According to PBEsol, C2Co6LiTi (P4/mmm, No. 123) has an elastic constant C12 of 117.0 GPa, an elastic constant C13 of 119.9 GPa, an elastic constant C33 of 384.7 GPa and an elastic constant C44 of 76.69 GPa.
At the PW91 level, AuNi2PtSi4 (Pm, No. 6) shows a density of states within about 0.2 eV of the Fermi level of 0.384 states/eV per atom.
At the r2SCAN level, Ba3O9PbTi2 (Cmmm, No. 65) (remark: doubtful: it includes the strain energy of another functional's geometry) shows a formation energy of -2.89 eV per atom.
At the optB88-vdW level, ordered MoS1.75Se0.25 (P3m1, No. 156) (at 3 GPa) shows a calculated band gap of 0.41 eV.
At the PBE level, Ruddlesden–Popper Ba3O7Zr2 shows a bulk modulus of 119 GPa.
At the CHGNet 0.3.0 (machine-learned potential) level, CHfSiV (R3m, No. 160) (at 5 GPa) shows a volume of 13.2 Å³ per atom.
According to MACE-MPA-0+D3(BJ) (machine-learned potential), GeNiTi (F-43m, No. 216) (constrained to the TiNiSn lattice) has a bulk modulus of 76 GPa.
According to PBE+U, FeNi3Zn3O8 (R-3m) has a largest spin moment on one atom of 3.940 μB.
According to LDA, a 2D form of BiBr6In (biaxial strain ε_∥ = +4.8%) has an ionization energy of 7.14 eV.
According to PBE, cubic perovskite O3PbV (AFM, alternating (111) planes) has a density of states within about 0.4 eV of the Fermi level of 0.389 states/eV per atom and a largest spin moment on one atom of 0.000 μB.
According to LDA, Ge3W5 (I4/mcm, No. 140) has a density of states within about 0.4 eV of the Fermi level of 0.603 states/eV per atom.
At the PBEsol level, manganese arsenide (MnAs) (P6_3/mmc, No. 194) (input structure in space group P63/mmc) shows a formation energy of -0.21 eV per atom. Experiment gives it a formation enthalpy of -13.7 kcal/mol (298 K).
According to LAK, FePtPd6 (P4/mmm) (on the lattice of FePtNi6) has a magnetic moment of 0.67 μB per atom.
At the HSE06 level, ordered In0.5Ga0.5P0.5As0.5 (Cm, No. 8) shows a calculated smallest direct gap of 1.230 eV.
According to PBEsol, potassium bromide (KBr) (F-43m, No. 216) has a volume of 48.3 Å³ per atom. In the lab, KBr (Fm-3m) shows a volume of 35.69 Å³/atom (diffraction).
According to PBE, wurtzite CdSe (P63mc) (-1% uniaxial strain along [0001]) (remark: without LO-TO splitting) has a highest zone-center phonon of 176 cm⁻¹.